HISS predicts that Ca4Zr3O10 (I4/mmm) has a calculated Eg^dir of 6.086 eV and a hole conductivity effective mass (directional harmonic mean) of 1.307 m0.
hybrid DFT (HSE06) predicts that Pb2Cd2Se3Te (Pm) has a calculated Eg^dir of 1.954 eV.
B1WC gives InAuI2 (C2/m) (+1% uniaxial strain along [100]) a calculated Eg^dir of 1.862 eV.
DFT-PBEsol gives LiCd2GaS4 (I-42m) (+3% biaxial strain in the (001) plane, other dimensions held) a calculated Eg^dir of 1.809 eV.
hybrid DFT (HSE06) predicts that stannite Cu2HgGeS4 has a calculated Eg^dir of 1.124 eV. When Cu2HgGeS4 (high-temperature orthorhombic, Pmn21) is measured, the band gap is 1.6 eV.
hybrid DFT (HSE06) gives CdAs2 (I4122) (-0.8% uniaxial strain along [110]) a calculated Eg^dir of 1.480 eV.
TASK predicts that Pb4SnSe2Te3 (R3m) has a calculated Eg^dir of 1.107 eV.
hybrid DFT (HSE06) predicts that GaAlAs2 (P21/m) has a calculated Eg^dir of 0.926 eV.
HISS gives LuIn6GaN8 (P3m1) a calculated Eg^dir of 1.765 eV.
DFT-PBEsol gives Cs3Sc2AlSb3H3 (R3) a calculated Eg^dir of 1.566 eV.
SCAN predicts that LiGeNO (Pmmn) has a calculated Eg^dir of 2.462 eV.
DFT (r2SCAN) gives CaMgTl2BrCl5 (P1) (at 1 GPa) (remark: doubtful) a calculated Eg^dir of 4.195 eV.
v2-sregTM predicts that Li5AuO4 (C2/m) has a calculated Eg^dir of 2.245 eV.
hybrid DFT (HSE06) predicts that MgCdZn2O4 (R3m) has a calculated Eg^dir of 2.009 eV.
DD-PBE0 gives Cu2CdHfSe2Te2 (Fmm2) a calculated Eg^dir of 1.460 eV.
evGW@r2SCAN gives MgZn3O4 (I-42m) a calculated Eg^dir of 4.155 eV. Experiment gives MgZn3O4 (alloy, P63mc) a band gap of 3.83 eV (film, optical absorption).
hybrid DFT (HSE06) gives CaCu2SiTe4 (I-42m) a calculated Eg^dir of 2.235 eV.
DFT-PBEsol predicts that CsI2 (C2/m) has a calculated Eg^dir of 1.716 eV.
hybrid DFT (HSE06) gives GeHfO3 (R3m) a calculated Eg^dir of 4.776 eV.
DFT-PBEsol gives Al6P5As (P-4m2) (+1.6% uniaxial strain along [001]) a calculated Eg^dir of 1.404 eV.
hybrid DFT (HSE06) gives h-MgO (P63/mmc) (+1.5% biaxial strain in the (11-20) plane, other dimensions held) a calculated Eg^dir of 4.864 eV, a strain energy of 4.645 meV atom⁻¹ and a direction-averaged in-plane stress σip (positive for tension) of 4.524 GPa. In experiments on unstrained MgO (rocksalt, Fm-3m), the band gap is 7.5 eV (direct).
DFT (LDA) gives HgTa2O6 (Imm2) a calculated Eg^dir of 1.870 eV.
hybrid DFT (HSE06) predicts that B3As2Sb (I-4m2) has a calculated Eg^dir of 1.559 eV.
hybrid DFT (HSE06) predicts that SnSi7 (P-4m2) (+1% biaxial strain in the (001) plane, other dimensions held) has a calculated Eg^dir of 0.941 eV.
ωB97X gives cubic BN a calculated Eg^dir of 15.87 eV. In experiments on BN (hexagonal (h-BN), P63/mmc), the smallest direct gap is 6.4 eV (film, 300 K, photocurrent spectroscopy).
TM gives PbNb2O6 (C2/m) (+3% biaxial strain in the (001) plane) a calculated Eg^dir of 2.936 eV.
hybrid DFT (HSE06) predicts that Ge2SeTe (R3m) (+1% biaxial strain in the (0001) plane) has a calculated Eg^dir of 1.420 eV.
PBE0 predicts that In6WO12 (R-3) (-2.4% uniaxial strain along [0001]) has a calculated Eg^dir of 4.537 eV.
DSH predicts that NaZn2AlS4 (I-42m) has a calculated Eg^dir of 4.465 eV.
hybrid DFT (HSE06) predicts that CaSnSi2O7 (C2) has a calculated Eg^dir of 5.514 eV.
DFT (r2SCAN) gives Bi4Se3O4 (Amm2) (-2.4% biaxial strain in the (010) plane) a calculated Eg^dir of 1.425 eV.
DFT-PBEsol predicts that InGaAl4P6 (P3m1) (-3% biaxial strain in the (0001) plane) has a calculated Eg^dir of 1.587 eV.